Simulation summary

crystal  space group  system  functional  remark  result  measured
ordered CdSn0.5Ge0.5Br4  P-1  -  rVV10  -  formation energy per atom -1.04 eV per atom  -
ScZrRhCu  F-43m  -  PET-OMAD-S (machine-learned potential)  without LO-TO splitting  highest phonon wavenumber at q = 0 (without LO–TO splitting) 232 cm-1  -
Zr2CN  I4_1/amd  -  rVV10  -  near-Fermi-level density of states (DOS, window half-width ≈ 0.2 eV) 0.250 states/eV per atom  -
gadolinium pyrosilicate  C2/m  -  DFT (r2SCAN)  doubtful  directionally averaged hole effective mass (harmonic mean) 2.325 mₑ  -
ordered In0.5Al0.5Sb  R3m  +0.8% axial strain in the [11-20] direction  DFT (PBEsol)  -  strain energy per atom 0.412 meV atom⁻¹; uniaxial stress σ (positive in tension) 0.517 GPa  -
TiSi3C4  Amm2  +2.25% axial strain in the [010] direction  WC  -  theoretical energy band gap 1.35 eV  -
BaCa2P2  P-3m1  -  rev-vdW-DF2  -  theoretical energy band gap 1.45 eV  -
Mn2FeSn  F-43m  -  HSE03  -  magnetic moment per atom 2.83 μB per atom  Mn2FeSn (alloy, P63/mmc): saturation moment per atom 1.045 μB (5 K, neutron powder diffraction)
NbMoPd  P4/nmm  -  DFT (PBEsol)  -  elastic constant C33 322.6 GPa; elastic constant C44 74.45 GPa; ν (Hill average) 0.352; longitudinal sound velocity vl (polycrystalline) 5.660 km s⁻¹; transverse elastic wave velocity in the polycrystal 2.707 km s⁻¹; θD^el 360.9 K  -
ordered Mg0.5Cd0.5Te0.5S0.5  Pm  [001]–[010] shear strain: +3.6%  GW (G0W0 from r²SCAN)  -  theoretical smallest valence-to-conduction band gap at the same k-point 2.232 eV  -
TiV3  P4/mmm  in the TiNb3 lattice  DFT (PBEsol)  -  near-Fermi-level density of states (DOS, window half-width ≈ 0.2 eV) 2.278 states/eV per atom; average band velocity magnitude at EF 2.426 10⁵ m/s; spin polarization ratio near the Fermi energy -3.11 %; largest local spin magnetic moment μ_spin 0.653 μB  -
ordered Mg0.4Cd0.6Se0.6Te0.4  R3m  -  DFT (r2SCAN)  -  wavenumber of the lowest-lying optical phonon at the Brillouin zone centre (negative if imaginary) 23.00 cm-1  -
IrPTe  P2_13  -  DFT (PBEsol)  -  directionally averaged hole effective mass (harmonic mean) 0.341 mₑ; VRH shear modulus G 107.5 GPa; Hill-averaged Young's modulus 267.7 GPa; elastic constant C11 364.1 GPa; elastic constant C12 80.78 GPa  -
TiAg2  P4/nmm  -  AM05  doubtful: it includes the strain energy of another functional's geometry  formation energy per atom -0.04 eV per atom  -
CsPdCl3  C2/m  -  DFT-LDA  without LO-TO splitting  highest phonon wavenumber at q = 0 (without LO–TO splitting) 370 cm-1  -
CaLaN4  C2  -  DFT (r2SCAN)  -  electron-phonon coupling constant λ 0.478; mean free path le of conduction electrons at 300 K 5.072 nm  -
ω-titanium  -  -1.2% axial strain in the [1-100] direction  rSCAN  -  average band velocity magnitude at EF 2.291 10⁵ m/s  -
Sr3Sc2O6  I4/mmm  -  SevenNet-0 (machine-learned potential)  -  formation energy per atom -3.14 eV per atom  -
ScFe4Au  F-43m  -  HISS  -  atomic volume 14.9 Å³ per atom  -
In2STe2  I4_1md  -  HISS  -  theoretical energy band gap 2.16 eV  -
Ta4CuPtAl4  Amm2  -  PET-OMat-S (machine-learned potential)  without LO-TO splitting  highest phonon wavenumber at q = 0 (without LO–TO splitting) 340 cm-1  -
SnHfSi2O8  Cmm2  -  DFT (PBEsol)  -  wavenumber of the lowest-lying optical phonon at the Brillouin zone centre (negative if imaginary) 78.14 cm-1; mean high-frequency relative permittivity 4.260; lattice thermal conductivity (κxx + κyy + κzz)/3 at 300 K 8.100 W m-1 K-1; isotropic average of the lattice thermal conductivity tensor at 300 K in the absence of isotopic disorder 8.156 W m-1 K-1; orientationally averaged refractive index in the long-wavelength limit 2.064  -
Ru2CoAl4  R-3m  -  DFT (r2SCAN)  -  formation energy per atom -0.49 eV per atom  -
GaInAsBi  P3m1  -  DFT (r2SCAN)  -  atomic volume 30.2 Å³ per atom  -